formula & symmetry & case & theory & remark & volume [Å^3/atom] & experiment \\
\hline
In$_3$AlZn$_2$Zr$_2$ & Fmmm & - & GGA-PBEsol & - & 18.8 & - \\
Mo$_2$WNbSi$_8$ & Pmmm & - & PET-OMat-S (machine-learned potential) & - & 13.9 & - \\
RuLaBa$_2$O$_6$ & R$\bar{3}$ & (0001)-plane biaxial strain: -1.5% & SevenNet-0 (machine-learned potential) & not the ground state & 16.0 & unstrained RuLaBa2O6 (P-1): volume 15.59 Å³/atom (diffraction) \\
CuPdSr$_2$ & R3m & (11$\bar{2}$0)-plane biaxial strain: -3% & CHGNet 0.3.0 (machine-learned potential) & - & 30.8 & - \\
Fe3Ni3SbAs2 & P-62m & - & HSE06 & not the ground state & 14.4 & - \\
strontium hexafluorogermanate & Fm$\bar{3}$m & (111)-plane biaxial strain: +2.4% & r²SCAN & - & 18.7 & - \\
carbon dioxide & P4$_2$/mnm & at 2 GPa & HSE06+D3 & - & 12.9 & CO2 (Pa-3) at ambient pressure: volume 14.82 Å³/atom (150 K, diffraction) \\
AuAgCa$_2$ & Fm$\bar{3}$m & - & TPSS & - & 24.4 & - \\
WSrBa$_2$O$_6$ & Fm$\bar{3}$m & - & HSE06 & - & 15.9 & - \\
ScInF4 & #15 & - & PET-MAD-S 1.6 (machine-learned potential) & - & 16.2 & - \\
GeSi2 & Imma & - & LDA & - & 20.5 & - \\
GaSn$_2$O & R3m & - & HSE06 & - & 21.7 & - \\